Simulation summary

crystal	space group	case	method	remark	result	experiment
lithium nickel tungsten oxide (Li$_{2}$NiW$_{2}$O$_{8}$)	#2	-1.5% biaxial strain in (010), no Poisson relaxation	PBEsol	-	⟨d$_{NN}$⟩ 1.865 Å; shortest bond length from Ni to its first coordination sphere 1.970 Å; maximum distance from Ni to its first-shell neighbors 2.091 Å	-
Sn3GeO8	P2	-	PBE	-	theoretical minimum direct band gap 1.366 eV	-
ZnSnPAs	R3m	-	WC	-	D(E) averaged from about 0.2 eV below to about 0.2 eV above E$_{F}$ 0.127 states/eV per atom	-
HfSeTe	-	free-standing 2D crystal	PBE	without LO-TO splitting	top zone-centre optical mode 203 cm⁻¹	-
zinc telluride (ZnTe)	#186	-1% strain applied along the [0001] axis	PET-MAD-S 1.6 (machine-learned potential)	-	mean atomic volume 28.4 Å3/atom	unstrained ZnTe (F-43m): volume = 28.22 Å³/atom (diffraction)
alpha-AlF$_{3}$	-	-	PBE	-	G$_{VRH}$ 56.64 GPa; Hill-averaged Young's modulus 110.9 GPa; elastic tensor component C$_{11}$ 102.4 GPa; elastic tensor component C$_{12}$ -40.65 GPa; elastic tensor component C$_{13}$ 21.77 GPa	-
Cs2FBr	R-3m	-	PET-MAD-S 1.6 (machine-learned potential)	-	softest optical mode frequency at q = 0 (negative if unstable) 49.88 cm⁻¹	-
TaW	Cmmm	-	WC	-	N(E$_{F}$) 0.726 states/eV per atom; mean Fermi speed 6.569 10⁵ m/s	-